Mg2Zn2Ta2O9 in P-3c1, trigonal, gap: G0W0
functional: the Bethe-Salpeter equation (on r²SCAN's bands, from G0W0's gap)
computed energy of the lowest optically active exciton (with E_g from G0W0): 5.65 eV

NaLa5Ti5O18 in R3, rhombohedral
functional: r2SCAN
computed min. direct gap: 3.16 eV

ScHTe in P-6m2, hexagonal
functional: r²SCAN, Reuss's bound at 300 K
r2SCAN Reuss-averaged bulk modulus at 300 K: 75 GPa

Hg4ZrCl5 in Cmmm, orthorhombic
functional: r²SCAN+rVV10
theoretical density: 6.05 g/cm3
decomposition energy ΔE_d (compound minus competing phases): 68 meV/atom
cohesive energy: 2.71 eV atom⁻¹
N(E_F): 0.09 per eV per atom

Rb2CuSb in Cmcm, orthorhombic
functional: HSE06
net magnetization: 0.00 μB per atom

CdCl2-type manganese(II) chloride
functional: r²SCAN+rVV10
computed electronic band gap: 3.25 eV

NiAs-type scandium monotelluride in P63/mmc, hexagonal
functional: r²SCAN+rVV10
total solar absorptance of a smooth, flat surface: 58 %
plasmonic FOM (−Re ε/Im ε) at 532 nm: 0.00
R(532 nm): 22 %
luminous transmittance in daylight (10 nm film): 63 %

CuInGeSe4 in I-4, tetragonal
functional: r²SCAN+rVV10
hole effective mass in the heaviest direction: 0.87 m₀
separation ΔE between the top valence band and the next lower band at the hole band edge: 0.05 eV
closest approach in energy of the next band to the lowest conduction band in the vicinity of the CBM: 1.04 eV
minimum VB1–VB2 splitting over states near the VBM: 0.00 eV
heaviest directional mass among electrons and holes: 0.87 m₀

RbBa2I4Cl in I4/mcm
functional: r²SCAN+rVV10
E_f: -2.13 eV atom⁻¹

NiAuSb2 in P-3m1, trigonal
functional: r2SCAN
E_f: -0.14 eV atom⁻¹

CsSnIBr2 in P4/mbm, tetragonal
functional: r²SCAN+rVV10
computed min. direct gap: 0.57 eV
measured: CsSnIBr2 (alloy, Pm-3m): band gap 1.65 eV (optical absorption onset)

ordered BiI2.5Cl0.5 in Cm, monoclinic
functional: r²SCAN+rVV10
decomposition energy ΔE_d (compound minus competing phases): 44 meV/atom

TcRu3Ge4 in P21
functional: r2SCAN
E_f: -0.24 eV atom⁻¹

zirconium nitride iodide in P21/c, monoclinic
functional: r²SCAN+rVV10
atomic volume: 24.4 Å³ per atom

Sc2TcRh in Fm-3m, cubic
functional: r2SCAN
atomic volume: 16.6 Å³ per atom

thortveitite-type scandium pyrogermanate
functional: r²SCAN, averaged at 300 K
average hole effective mass: 6.56 m₀

Sn2Sb3Te2 in R-3m
functional: r2SCAN
atomic volume: 30.7 Å³ per atom

BaMn2P2 in I4/mmm, tetragonal
functional: r2SCAN
atomic volume: 21.3 Å³ per atom
measured: volume 21.29 Å³/atom (diffraction)

SrPbLaF7 in Imm2, orthorhombic
functional: r2SCAN
net magnetization: 0.00 μB per atom

tungsten dioxydibromide in Cc, monoclinic
functional: HSE06+D3
E_f: -1.37 eV atom⁻¹
measured: WO2Br2 (phase not stated): formation enthalpy -710.4 kJ/mol (single crystal)

OsSbAs in Pmn21
functional: r2SCAN
computed electronic band gap: 0.71 eV

Bi2TeO4Br2 in Imm2, orthorhombic
functional: r²SCAN+rVV10
computed min. direct gap: 2.89 eV

BaSr2SiO5 in I4/mcm
functional: r2SCAN
remark: without LO-TO splitting
highest phonon wavenumber at q = 0 (without LO–TO splitting): 929 cm^-1

YAgS2 in I41/amd
functional: a calculation of effective masses (r²SCAN on HSE06's structure, without spin-orbit coupling)
r2SCAN-calculated average m_h*: 0.60 m₀
electron DOS mass: 0.29 m₀
lightest principal electron mass: 0.27 m₀
heaviest principal electron mass: 0.32 m₀
vertical energy gap from the conduction band edge to the next band up: 0.47 eV
density of states effective mass of holes m_dh: 1.83 m₀